{"formula": "alpha-quartz SiO2", "sg": "P3_221", "measured": "SiO2 (P42/mnm): optical gap = 8.75 eV (single crystal, 290 K, optical absorption threshold)", "xc": "GW (G0W0@PBE)", "calculated direct gap Eg,dir [eV]": 9.199}
{"formula": "Mo4S3Se2Te3", "sg": "Pm", "case": "+3% biaxial strain in the (001) plane, other dimensions held", "xc": "HSE06@PBE", "calculated direct gap Eg,dir [eV]": 1.407}
{"formula": "Co5Pd", "sg": "R32", "xc": "EAM (force field)", "volume per atom [Å³ per atom]": 11.8}
{"formula": "Ba2ScVN4", "sg": "P4mm", "case": "under biaxial strain of -3.6% in the (100) plane", "xc": "PBE", "electronic DOS in a window of about ±0.2 eV centered on the Fermi energy [states/eV per atom]": 0.150, "strain energy per atom [meV/atom]": 15.56, "mean in-plane stress σ∥ (positive = tensile) [GPa]": -4.490}
{"formula": "Y2AlN3", "sg": "P-3m1", "case": "at 10 GPa", "xc": "HSE06@PBE", "calculated bandgap [eV]": 1.38}
{"formula": "Pt2Pd4Ge2Si", "sg": "Pm", "xc": "PET-OMat-S (machine-learned potential)", "formation enthalpy [eV per atom]": -0.55}
{"formula": "InTe", "case": "sheet", "xc": "PBE0@PBE", "calculated bandgap [eV]": 2.59}
{"formula": "ZrTiSi2", "sg": "Pmn2_1", "case": "uniaxially strained by -1.5% along [010]", "xc": "r2SCAN", "remark": "doubtful: the average over energy may be far from the value at the Fermi level itself, and can even change the other way", "electronic DOS in a window of about ±0.2 eV centered on the Fermi energy [states/eV per atom]": 0.262}
{"formula": "HfSnPtSe6", "sg": "P3m1", "case": "ε = +2% along [1-100], all other strain components zero", "xc": "SevenNet-0+D3(BJ) (machine-learned potential)", "strain energy per atom [meV/atom]": 2.475, "uniaxial tensile stress (negative in compression) [GPa]": 1.652}
{"formula": "PbGeCO", "sg": "P3m1", "xc": "MACE-MPA-0+D3(BJ) (machine-learned potential)", "elastic stiffness c44 [GPa]": 11.29, "ν (Hill average)": 0.375}
{"formula": "tetragonal SrRuO3", "sg": "I4/mcm", "measured": "SrRuO3 (orthorhombic, Pnma): density = 6.484 g/cm³", "xc": "PBEsol", "a-axis lattice constant [Å]": 5.489, "unit-cell parameter c [Å]": 7.911, "ρ_calc [g/cm³]": 6.597, "mean nearest-neighbour distance [Å]": 2.086}
{"formula": "Ga3PAs2", "sg": "P3m1", "xc": "PBEsol", "calculated direct gap Eg,dir [eV]": 0.754}
{"formula": "YScAlN3", "sg": "Imm2", "xc": "PET-OMat-S+D3(BJ) (machine-learned potential)", "remark": "without LO-TO splitting", "highest Γ-point phonon frequency [cm-1]": 614}
{"formula": "AgGaSTe", "sg": "R3m", "xc": "PBEsol", "formation enthalpy [eV per atom]": -0.30}
{"formula": "Ca3PbSe", "sg": "Pm-3m", "case": "at 1 GPa", "xc": "PBEsol", "remark": "doubtful: differences from other cells or methods may come from unequal k-meshes, smearings or other settings", "G_Hill [GPa]": 24.15, "VRH Young's modulus [GPa]": 60.18, "elastic stiffness c11 [GPa]": 103.8, "elastic stiffness c12 [GPa]": 7.36, "elastic stiffness c44 [GPa]": 14.60, "ν (Hill average)": 0.246}
{"formula": "Pt2Co3AgAl6", "sg": "P-3m1", "xc": "PBE", "ρ_calc [g/cm³]": 8.593, "mean nearest-neighbour distance [Å]": 2.572, "a-axis lattice constant [Å]": 4.231, "unit-cell parameter c [Å]": 10.43, "⟨d⟩ from the Pt site to its 8 NNs [Å]": 2.588}